## La5Bi3 [P63/mcm], tin replacing bismuth, dopant: Sn, 8.33%
PBEsol results
a: 9.596 Å
c-axis length: 6.605 Å
average distance from the impurity site to the 11 nearest atoms: 3.493 Å
ΔV/V (per-atom volumes): -0.092 %

## Mo (molybdenum), (111) surface plane, 4.5 Å thick
SCAN results
remark: doubtful: it includes the strain energy of another functional's geometry
surface energy per unit area: 3.15 J/m2
lab value: Mo (bcc, Im-3m): mean surface energy 2.2 J/m²

## RbAuI3 [C2/m]
HSE06@PBE results
computed band gap: 1.19 eV
lab value: band gap 1.11 eV (distorted double perovskite, monoclinic, powder absorption spectroscopy)

## NbMo2ReS8 [Pm], isolated sheet, 1 ML
rev-vdW-DF2 results
computed band gap: 1.12 eV

## Mg3ZnO4 [P3m1]
revPBE results
computed min. direct gap: 2.477 eV

## CsKF2 [P4/mmm]
PBEsol results
VRH shear modulus G: 12.92 GPa
VRH-averaged elastic modulus E: 33.63 GPa
c11: 44.88 GPa
c12: 25.35 GPa
c13: 14.26 GPa

## rock salt barium oxide (110) surface, 11.7 Å thick
HSE06@PBE results
computed min. direct gap: 3.035 eV
lab value: bulk BaO (NaCl type, Fm-3m): smallest direct gap 3.98 eV (single crystal, 2 K, direct gap at X point)

## InAs (indium arsenide)
PBEsol results
a: 6.078 Å
lab value: a = 6.04 Å (cubic)